Calculated properties

| Formula | Symmetry | experiment | Functional | Average volume per atom [A^3/atom] |
|---|---|---|---|---|
| L12 TaRh₃ | - | volume = 14.38 Å³/atom (diffraction) | r²SCAN+rVV10 | 14 |
| KYbSiS₄ | P2₁ | volume = 24.10 Å³/atom (298 K, diffraction) | r²SCAN+D4 | 24 |
| monoclinic CaSi₂O₅ | - | volume = 10.00 Å³/atom (diffraction) | r²SCAN, at 300 K with vibrations | 10 |
| Mo5Ge3 | P63/mcm | - | DFT-LDA | 15 |
| yttrium dialuminide | Fd-3m | - | DFT (PBE) | 20 |
| monoclinic copper germanium sulfide | - | - | HSEsol | 18 |
| A15 Ti₃Au | - | volume = 16.54 Å³/atom (diffraction) | r²SCAN+D3 | 16 |
| europium vanadate | I4₁/amd | - | rVV10 | 14 |